Calculated properties

Calculations on Sr2PdH4 (space group I4/mmm, No. 139) with MACE-MPA-0 (machine-learned potential) yield a K0 of 38 GPa.
Calculations on Ba3SrPt2I2 (space group Pm, No. 6) with r2SCAN yield a K0 of 27 GPa.
Calculations on Zr4CN3 (space group Pmmm, No. 47) with PET-OMat-S (machine-learned potential) yield a K0 of 233 GPa.
Calculations on ZrMoGe2Si2 (space group C2/m, No. 12) with PET-OMAD-S (machine-learned potential) yield a K0 of 139 GPa.
With PBEsol, we obtain for Zr2NiSi2 (space group Immm, No. 71) a K0 of 166 GPa.
Calculations on Cu3AgIn2 (space group P1) with PBEsol yield a K0 of 105 GPa.
With MACE-MPA-0 (machine-learned potential), we obtain for ZrInSeS (space group R3m) a K0 of 26 GPa.
Calculations on ZrNi2Cu (space group I-4m2, No. 119) with PBEsol yield a K0 of 176 GPa.
With LDA, we obtain for AlGaSbBi (space group I212121, No. 24) a K0 of 51 GPa.
Calculations on CaCoS2O8 (space group C2/m, No. 12) with PET-OMat-S (machine-learned potential) yield a K0 of 59 GPa.
Calculations on SrCa3Rh (space group Pm-3m) with PBEsol yield a K0 of 29 GPa.
Calculations on MgCdHg2Se4 (space group I-42m, No. 121) with PBEsol yield a K0 of 50 GPa.
With r2SCAN, we obtain for Y2SbAs (space group P4/mmm, No. 123) a K0 of 71 GPa.
With PBEsol, we obtain for SrZn2O3 (space group Immm) a K0 of 132 GPa.
With r2SCAN, we obtain for L10 PdCu a K0 of 174 GPa.
Calculations on Hf2Zr2O (space group P-3m1, No. 164) with SevenNet-l3i5 (machine-learned potential) (remark: doubtful: the cell is unstable against strain in DFT) yield a K0 of 151 GPa.
Calculations on NbNiGe (space group P4/nmm, No. 129) with PBEsol yield a K0 of 205 GPa.
With MACE-MPA-0 (machine-learned potential), we obtain for LaHgPO (space group P4/nmm) a K0 of 76 GPa.
With PBEsol, we obtain for LiLaSe2 (space group P-3m1, No. 164) a K0 of 35 GPa.
Calculations on YTaN2 (space group P63/mmc, No. 194) with PET-OMat-S (machine-learned potential) yield a K0 of 236 GPa.
Calculations on ruthenium aluminide (RuAl) (space group R-3m, No. 166) with PBEsol yield a K0 of 221 GPa. In experiments on RuAl (Pm-3m), the bulk modulus is 208 GPa (polycrystal, experimental column of Table 8).
Calculations on TiCuGa2 (space group P4/mmm, No. 123) with PET-OMAD-S (machine-learned potential) yield a K0 of 113 GPa.
Calculations on ZrMoPt4 (space group Pmmm, No. 47) with PBEsol yield a K0 of 258 GPa.
Calculations on KLiCdO2 (space group P3m1, No. 156) with PBEsol yield a K0 of 64 GPa.
With PBEsol, we obtain for Y3Ag2Al (space group P-3m1, No. 164) a K0 of 73 GPa.
Calculations on V2Co3 (space group I4/mmm, No. 139) with PET-OMat-S (machine-learned potential) yield a K0 of 192 GPa.
Calculations on NiSc2SiO6 (space group R-3, No. 148) with PET-OMat-S (machine-learned potential) yield a K0 of 151 GPa.
With EAM (force field), we obtain for Fe2Co2Ni3Pt (space group Fmmm) a K0 of 176 GPa.
Calculations on hexagonal potassium antimonide with PET-OMAD-S (machine-learned potential) yield a K0 of 12 GPa.
Calculations on Cs2VMnF6 (space group Fm-3m) with SevenNet-0 (machine-learned potential) yield a K0 of 56 GPa.
Calculations on Ti3MoSi2 (space group P-3m1, No. 164) with PET-OMat-S (machine-learned potential) yield a K0 of 160 GPa.
With SevenNet-0 (machine-learned potential), we obtain for Hf2ZrRh (space group P4/mmm, No. 123) a K0 of 112 GPa.